Computed values

| crystal | space group | system | theory | remark | result | expt. |
|---|---|---|---|---|---|---|
| Ti3Nb3C4 | P-3m1 | at 2.5 GPa | vdW-DF | - | computed E_g 0.00 eV | - |
| InGa3Al2N6 | Cm | - | LDA | doubtful: it includes the strain energy of another functional's geometry | ΔE_f -0.92 eV/atom | - |
| In3GaSbP3 | R3m | -0.5% biaxial strain in the (0001) plane | LDA | - | mean atomic volume 25.3 Å³/atom | - |
| CsKMnO3 | Cmcm | - | PBE+U | - | ΔE_f -1.78 eV/atom | - |
| Sc4In2AlN7 | R3m | +0.75% uniaxial strain along [0001] | PBE | - | mean atomic volume 11.6 Å³/atom | - |
| ZrNbSiGe | Pmm2 | at 12 GPa | PBEsol | - | computed E_g 0.00 eV | - |
| WTi3O8 | Cm | - | LDA | - | computed E_g 0.00 eV | - |
| YGaN2 | P3m1 | - | LDA | - | average electron effective mass 0.19 m₀ | - |
| GeTaCSn | P3m1 | at 12 GPa | PBEsol | - | mean atomic volume 16.7 Å³/atom | - |
| Ni5AuZn6 | Pmmm | - | PBE | - | mean atomic volume 12.8 Å³/atom | - |
| Heusler LiAg2In | Fm-3m | +2% uniaxial strain along [111] | RPBE | - | D(E) averaged from about 0.2 eV below to about 0.2 eV above E_F 0.281 states/eV per atom; average v_F 12.27 10⁵ m/s | - |
| CoCuAl2 | Cmme | - | RPBE | - | D(E) averaged from about 0.2 eV below to about 0.2 eV above E_F 0.117 states/eV per atom | - |
| Al2AsPO8 | P222 | - | r2SCAN+rVV10 | - | computed E_g 4.03 eV | - |
| Ni3O2 | R-3m | - | revTPSS | - | computed E_g 0.00 eV | - |
| ZnAl2Se4 (zinc aluminum selenide) | - | ultrathin sheet, on the lattice of ZnAl2S4 | PBE | - | minimum optical phonon frequency ω_min at the Γ point (imaginary modes negative) 28.29 cm⁻¹ | - |
| NbMo3S6Se2 | Pm | - | GFN1-xTB (tight binding) | doubtful: it relaxed to a cell whose proportions differ from the given one's by over 8% | D(E) averaged from about 0.4 eV below to about 0.4 eV above E_F 0.319 states/eV per atom; shear modulus (VRH average) 20.71 GPa; Hill-averaged Young's modulus 54.82 GPa; Poisson's ratio ν_H in the Hill approximation 0.323 | - |
| NaSi2N3 | Cmc21 | -1.6% uniaxial strain along [010] | PBEsol | - | minimum optical phonon frequency ω_min at the Γ point (imaginary modes negative) 201.2 cm⁻¹; mean electronic dielectric constant ε_∞ 4.198; orientationally averaged refractive index in the long-wavelength limit 2.049 | - |
| PbHgSSe | R3m | - | PW91 | - | directionally averaged hole effective mass (harmonic mean) 0.558 m₀ | - |
| CdZrCSe | P3m1 | - | PBE+D2 | - | mean atomic volume 22.1 Å³/atom | - |
| SnLa2TiO6 | R-3 | - | PBE | - | mean atomic volume 14.8 Å³/atom | - |
| CuNi3 | Pm-3m | at 4 GPa | PBEsol | - | lattice constant a 3.465 Å; theoretical density 9.566 g/cm3; average nearest-neighbor distance 2.450 Å; minimum first-shell distance around Ni 2.450 Å; distance from Ni to its farthest first-shell neighbor 2.450 Å; (V − V_0)/V_0 -1.792 % | - |
| PbSn4S5 | I4/mmm | on the lattice of PbSn4Se5 | HSE06 | doubtful: a control may not isolate what it is meant to, or may not be quite as described | computed lowest direct band-gap energy E_dir 0.517 eV | - |
| In2CH2 | I-4m2 | on the lattice of Y2CH2 | PBEsol | without LO-TO splitting | highest optical phonon frequency at Γ 812 cm⁻¹ | - |
| La3CoSnO8 | Cmcm | - | PBE+U | - | ΔE_f -2.94 eV/atom | - |
| Cd2AsI | - | ultrathin sheet, on the lattice of Cd2AsBr | LDA | - | computed E_g 0.41 eV | - |
| TaAlCo6 | P-6m2 | - | MACE-MPA-0 (machine-learned potential) | - | minimum optical phonon frequency ω_min at the Γ point (imaginary modes negative) 76.30 cm⁻¹ | - |
| Ga2PAs | Cm | - | rSCAN | - | directionally averaged hole effective mass (harmonic mean) 0.203 m₀ | - |
| Cd2SSe | Cm | Cm order with 44% unlike pairs | PET-OMAD-S (machine-learned potential) | - | ΔE_f -0.59 eV/atom | - |
| Cs4Rb2Mn2O5 | C2/m | - | PBE+U | - | lattice constant a 7.359 Å; b-axis lattice constant 12.69 Å; c-axis length 7.344 Å; conventional-cell β 91.00 ° | - |
| Li2SnWO6 | P4/m | - | PBEsol | doubtful | directionally averaged hole effective mass (harmonic mean) 1.695 m₀ | - |
| GaS | R-3m | -1.2% biaxial strain in the (0001) plane | r2SCAN+rVV10 | - | ΔE vs. the undeformed cell 2.907 meV per atom; mean biaxial stress (tension positive) -1.842 GPa | - |
| WS2 (tungsten disulfide) | P63/mmc | - | MACE-MPA-0+D3(BJ) (machine-learned potential) | - | mean atomic volume 17.9 Å³/atom | volume = 17.68 Å³/atom (diffraction) |